rev-vdW-DF2 predicts that cubic BaAl₂ [Fd3̄m, no. 227] has an atomic volume of 26.0 Å³ per atom.
PBE gives cubic RbNiF3 [Pm-3m] a Hill shear modulus of 39.60 GPa, a VRH-averaged elastic modulus E of 100.8 GPa, a highest Γ-point phonon frequency of the simulation cell of 422.0 cm⁻¹, a maximum spin magnetic moment on a single atom of 1.614 Bohr magnetons, a Poisson's ratio from the Hill-averaged bulk and shear moduli of 0.273 and a longitudinal sound velocity v_l (polycrystalline) of 5.160 km s⁻¹.
SevenNet-l3i5+D3(BJ) (machine-learned potential) predicts that InAs (-2% (001) biaxial strain) has an energy difference ΔE with respect to the unstrained lattice of 4.745 meV atom⁻¹ and a mean in-plane stress (negative in compression) of -1.342 GPa.
AM05 predicts that tetragonal Mo₃Nb₃CN₅ [P4mm, no. 99] has a density of states N(E) averaged over approximately E_F ± 0.4 eV of 0.427 states/eV per atom.
PBE gives rock-salt CaS an atomic volume of 23.3 Å³ per atom. Experiment gives it a volume of 23.03 Å³/atom (diffraction).
r²SCAN gives tetragonal SrCaPb₂O₆ [P4/mmm, no. 123] (remark: doubtful: it includes the strain energy of another functional's geometry) a formation energy per atom of -1.77 eV per atom.
r²SCAN gives LiCaF3 [Pm-3m] an atomic volume of 10.1 Å³ per atom.
SevenNet-l3i5 (machine-learned potential) predicts that hexagonal La₃ScGe₃ [P6̄m2, no. 187] (remark: without LO-TO splitting) has a maximum zone-center phonon frequency (no LO-TO splitting) of 227 cm⁻¹.
PBEsol predicts that Fe7Co [P2/m] (-1% uniaxial strain along [010]) has a maximum first-shell Co–neighbour separation r_max of 2.425 angstrom and a mean transverse strain ε_trans of 0.297 %.
MACE-MPA-0+D3(BJ) (machine-learned potential) gives hexagonal CdS [P6₃mc, no. 186] (fixed CdSe cell) (remark: without LO-TO splitting) a maximum zone-center phonon frequency (no LO-TO splitting) of 239 cm⁻¹. Experimentally, CdS (F-43m) has a highest zone-centre phonon of 246 cm⁻¹ (film, 4.1 nm, 100 K, in situ resonant Raman).
SCAN predicts that tetragonal MnPtSb [P4₂/mmc, no. 131] has a spin polarization around the Fermi energy of -14.52 % and a maximum spin magnetic moment on a single atom of 4.218 Bohr magnetons. In the lab, MnPtSb (half-Heusler, F-43m) shows an ordered moment of 4.02 μB (for Mn, spin moment only, XMCD sum rules).
PBE+D3+SOC gives orthorhombic SrPbAsI [Pmm2, no. 25] (remark: doubtful: it includes the strain energy of another functional's geometry) a formation energy per atom of -0.82 eV per atom.
non-SCC DFTB (tight binding) gives 4H-SiC [P6₃mc, no. 186] a total-energy difference E − E_P3m1 of 3.42 meV atom⁻¹.
WC predicts that AgAuCd2Bi2 [R3m] (+0.5% biaxial strain in the (0001) plane) has a calculated energy band gap of 0.00 eV.
optB86b-vdW predicts that Ru2P [Fm-3m] (remark: without LO-TO splitting) has a maximum zone-center phonon frequency (no LO-TO splitting) of 361 cm⁻¹.
r²SCAN gives hexagonal VTaNb₂N₄ [P6̄m2, no. 187] (P6̄m2 atomic arrangement with 9% mixed pairs) an atomic volume of 10.3 Å³ per atom.
PBE gives trigonal Pb₄MgSnTe₆ [P3̄m1, no. 164] (fixed Pb₄CdSnTe₆ cell) an incompressibility of 38 GPa.
r²SCAN gives orthorhombic SrSnO₃ [Imma, no. 74] a total-energy difference E − E_I4/mcm of -2.78 meV atom⁻¹.
r²SCAN predicts that Sr2TiRuO6 [P4/mmm] (at 1.5 GPa) has a net magnetic moment μ of 0.20 Bohr magnetons per atom.
PBE predicts that PtCu3Sn4 [P2/m] (-2% biaxial strain in the (010) plane) has a maximum first-shell Sn–neighbour separation r_max of 2.766 angstrom and a perpendicular strain ε_⊥ along the (010) normal of 2.318 %.
PBEsol predicts that monoclinic Pt₄SiGe₃ [Pm, no. 6] has a minimum first-shell distance around Ge of 2.484 angstrom and a maximum first-shell Ge–neighbour separation r_max of 2.987 angstrom.
PBEsol predicts that tetragonal Mn₆AuAlC₂ [P4/mmm, no. 123] has a density of states N(E) averaged over approximately E_F ± 0.2 eV of 0.666 states/eV per atom, a spin polarization around the Fermi energy of -8.65 %, a Hill shear modulus of 114.9 GPa, a VRH-averaged elastic modulus E of 290.9 GPa, an elastic constant C11 of 434.5 GPa and an elastic constant C12 of 106.8 GPa.
PET-MAD-S 1.6 (machine-learned potential) gives spinel Ge₃N₄ (+1.5% equibiaxial strain in (001), other strain components zero) an energy difference ΔE with respect to the unstrained lattice of 7.033 meV atom⁻¹ and a mean in-plane stress (negative in compression) of 7.363 GPa.
PBEsol gives orthorhombic NiSi [Pmmn, no. 59] an a-axis length of 2.962 angstrom, a b lattice parameter of 3.257 angstrom, a lattice parameter c of 4.682 angstrom, a density of 6.380 g/cm3, a ⟨d_NN⟩ of 2.338 angstrom and a minimum first-shell distance around Si of 2.338 angstrom. Measurements on it find a = 3.027 Å (powder XRD, on the paper's own axes). Measurements on NiSi (Pnma) find a density of 5.93 g/cm³.
GFN1-xTB (tight binding) gives InN (+3% (0001) biaxial strain) an energy difference ΔE with respect to the unstrained lattice of 12.46 meV atom⁻¹ and a mean in-plane stress (negative in compression) of 3.699 GPa.
SevenNet-l3i5+D3(BJ) (machine-learned potential) gives cubic TiSiO₄ [F4̄3m, no. 216] a Hill shear modulus of 23.50 GPa, a VRH-averaged elastic modulus E of 65.68 GPa, an elastic constant C11 of 126.9 GPa, an elastic constant C12 of 96.33 GPa, an elastic constant C44 of 31.38 GPa and a Poisson's ratio from the Hill-averaged bulk and shear moduli of 0.397.
revPBE gives orthorhombic Ru₅Co₃Ni₂ [Cmmm, no. 65] a net magnetic moment μ of 0.39 Bohr magnetons per atom.
PBEsol gives Ge2Sb2Se2Te3 [Cm] (+2.4% biaxial strain in the (001) plane, other dimensions held) a ⟨d_NN⟩ of 2.755 angstrom, a minimum first-shell distance around Sb of 2.898 angstrom and a maximum first-shell Sb–neighbour separation r_max of 3.109 angstrom.
PET-OMat-S (machine-learned potential) predicts that alpha-CsSO₂F (-3% equibiaxial strain in (001), other strain components zero) has an energy difference ΔE with respect to the unstrained lattice of 3.995 meV atom⁻¹ and a mean in-plane stress (negative in compression) of -0.938 GPa.
PBEsol predicts that monoclinic TaNbCN [Pm, no. 6] has a minimum first-shell distance around Nb of 2.220 angstrom and a maximum first-shell Nb–neighbour separation r_max of 2.253 angstrom.
LDA gives Fe2Pt3Ni3 [Pmmm] an atomic volume of 12.3 Å³ per atom.
r²SCAN predicts that tetragonal PtNi₄Cu₅ [P4/mmm, no. 123] has a net magnetic moment μ of 0.14 Bohr magnetons per atom.